DFT results

monoclinic Li₂ZrO₃ by HSE06@PBE → calculated energy gap 5.9 eV [observed: smallest direct gap = 5.5 eV (powder, UV-vis diffuse reflectance)]